Computed values

formula; symmetry; case; functional; remark; result; experiment
RhCu3; Pmm2; -; PET-MAD-S 1.6 (machine-learned potential); -; formation energy 0.0 eV per atom; -
Ag4Co; I4/m; -; AM05; -; "density of states within about 0.2 eV of the Fermi level 0.910 states/eV per atom; spin polarisation near the Fermi level -69.42 %; largest spin moment on one atom 1.731 μB"; -
In5PAsSb3; R3m; -; DFT (PBEsol); -; bulk modulus 48 GPa; -
Ta3CuZn2; P4/mmm; -; r2SCAN-L; -; volume 16 Å³ per atom; -
Ca2AuCu; P4/mmm; -; MACE-MPA-0 (machine-learned potential); -; bulk modulus 42 GPa; -
BaGeTeO6; P-6c2; -; GW (G₀W₀@HSE06); -; theoretical band gap 6.2 eV; -
epsilon-indium monoselenide; -; -; r2SCAN+D3(BJ); -; volume 30 Å³ per atom; -
CuAuAl2O4; P-6m2; 1 + 1 superlattice; PET-OMat-S (machine-learned potential); -; volume 11 Å³ per atom; -
CuPt-ordered Ga2PAs; R3m; -0.5% biaxial strain in the (0001) plane; hybrid DFT (HSE06); -; theoretical band gap 1.9 eV; unstrained GaP0.5As0.5 (alloy, F-43m): band gap 2.05 eV
ScNi2Si; P63/mmc; -; AM05; -; theoretical band gap 0.0 eV; -
NbRu2Al; Fm-3m; +1.5% biaxial strain in the (001) plane; PET-OMat-S (machine-learned potential); without LO-TO splitting; highest zone-center phonon frequency 295 cm⁻¹; -
Cs2KRbAg2P2; Pm; -; DFT (r2SCAN); -; static dielectric constant 11; -
AgZn2Ga; R3m; +2.25% shear strain between [1-100] and [11-20]; hybrid DFT (HSE06); -; "density of states within about 0.2 eV of the Fermi level 0.270 states/eV per atom; mean Fermi velocity 10.22 10⁵ m/s; energy relative to the unstrained cell 0.659 meV/atom; shear stress 0.434 GPa"; -
ZnAlPO; Pca2_1; -; hybrid DFT (HSE06); -; theoretical band gap 2.3 eV; -
NiCoS2; P-4m2; +0.5% uniaxial strain along [100]; hybrid DFT (HSE06); doubtful: the cells may be in different spin or electronic states, so their differences needn't come from the stated change; "density of states within about 0.4 eV of the Fermi level 0.131 states/eV per atom; spin polarisation near the Fermi level -91.60 %; largest spin moment on one atom 2.402 μB"; -
wurtzite-stannite MgCu2SiS4; -; -1.2% biaxial strain in the (010) plane; DFT (r2SCAN); -; "lattice constant a 7.453 Å; lattice constant b 6.481 Å; lattice constant c 6.096 Å; density 3.470 g/cm³; mean distance to the nearest neighbour 2.207 Å; shortest distance from S to its first shell of neighbours 2.134 Å"; "MgCu2SiS4 (Pmn21): a = 7.563, b = 6.448, c = 6.179 Å (293 K, diffraction, on the paper's own axes); unstrained MgCu2SiS4 (orthorhombic, Pmn21): density 3.392 g/cm³ (from X-ray cell)"
Cd4SnS5; I4/mmm; -; DFT (r2SCAN); -; volume 21 Å³ per atom; -
MgZn3Se2Te2; P3m1; -1.2% biaxial strain in the (0001) plane; SevenNet-0 (machine-learned potential); -; volume 27 Å³ per atom; -
BaAl2S4; I422; -; optB88-vdW; without LO-TO splitting; highest zone-center phonon frequency 501 cm⁻¹; -
ZrNb3S8; P-3m1; -; HSE06+D3(BJ); -; formation energy -1.3 eV per atom; -
Bi2SbAsSe2Te4; Pm; -; DFT (LDA); doubtful: it includes the strain energy of another functional's geometry; energy of mixing from BiSbSeTe2 and BiAsSeTe2 in the P2/m structure -0.154 meV/atom; -
GaAl2PAs2; I-4m2; +1% uniaxial strain along [001]; DD-r2SCANH; -; theoretical band gap 2.1 eV; -
BaCuAl2; R-3m; -; HSE12s; -; "density of states within about 0.2 eV of the Fermi level 0.641 states/eV per atom; mean Fermi velocity 4.897 10⁵ m/s"; -
La4ZrPb3O4; I4mm; -; BLYP; -; density of states within about 0.4 eV of the Fermi level 0.424 states/eV per atom; -
ordered Mg0.5Zn0.5Te; P-4m2; -1.5% biaxial strain in the (001) plane; hybrid DFT (HSE06); -; theoretical smallest direct gap 2.634 eV; -
YHfCu4; P4/mmm; -; DFT (r2SCAN); -; "lattice constant a 3.348 Å; lattice constant c 8.606 Å; density 8.976 g/cm³; mean distance to the nearest neighbour 2.679 Å"; -
MnPtO3; R-3; -; DFT (PBEsol); -; mean electron effective mass 2.25 electron masses; -
InGaS3; Cmc2_1; +1.5% biaxial strain in the (010) plane; PET-OMat-S+D3(BJ) (machine-learned potential); without LO-TO splitting; highest zone-center phonon frequency 366 cm⁻¹; -
SrMnSn; P4/nmm; -; rVV10; -; "highest zone-centre vibration of the computed cell 184.8 cm⁻¹; largest spin moment on one atom 3.815 μB"; -
kesterite Cu2ZnGeTe4; -; -; optPBE-vdW; -; lowest optical phonon at the zone centre (negative if imaginary) 50.61 cm⁻¹; -
Na2Hf2O5; C2/m; -; hybrid DFT (HSE06); -; theoretical smallest direct gap 5.076 eV; -
PtNi2Ge3; P4/mmm; -; DFT (r2SCAN); -; lowest optical phonon at the zone centre (negative if imaginary) 29.83 cm⁻¹; -